Simulation summary

* Cd4Mg3HgS4Se4 (space group P3m1, No. 156): PET-OMat-S (machine-learned potential) bulk modulus K 49 GPa
* Nb6CdIn (space group Pm-3, No. 200): vdW-DF-C09 bulk modulus K 168 GPa
* HfTiN2 (space group P4/nmm, No. 129): PBE bulk modulus K 257 GPa
* Cd3ZnTe2Se2 (space group Cmm2, No. 35): SevenNet-0 (machine-learned potential) bulk modulus K 41 GPa
* Hf3TiCN3 (space group P4mm, No. 99): PET-OMAD-S (machine-learned potential) bulk modulus K 248 GPa
* IrCuAl4 (space group I422): PBEsol bulk modulus K 138 GPa
* AlIn7Te2Se3S3 (space group P3m1, No. 156): MACE-MPA-0+D3(BJ) (machine-learned potential) bulk modulus K 26 GPa
* rock-salt ScN (space group Fm-3m): LDA bulk modulus K 226 GPa; vs observed: bulk modulus = 221 GPa (powder, synchrotron XRD in a diamond anvil cell to 53.9 GPa)
* alpha-SnO (space group P4/nmm): rVV10 bulk modulus K 39 GPa; vs observed: bulk modulus = 35 GPa (powder, energy-dispersive X-ray diffraction under pressure)
* Al4AsPSb2 (space group Cm, No. 8): MACE-MPA-0 (machine-learned potential) bulk modulus K 65 GPa
* Cd2Hg3Se2Te3 (space group Cm, No. 8): Stillinger-Weber (force field) bulk modulus K 46 GPa
* CdMgZn2O4 (space group Amm2, No. 38): MACE-MPA-0+D3(BJ) (machine-learned potential) bulk modulus K 102 GPa
* CoNiB2 (space group Amm2, No. 38): PBEsol bulk modulus K 305 GPa
* GaH3 (space group Fd-3m, No. 227): revPBE+D3(BJ) bulk modulus K 31 GPa
* WSiC2 (space group P6_3mc, No. 186): PET-OMat-S (machine-learned potential) bulk modulus K 216 GPa
* In2SeS (space group R3m): PET-OMAD-S+D3(BJ) (machine-learned potential) bulk modulus K 36 GPa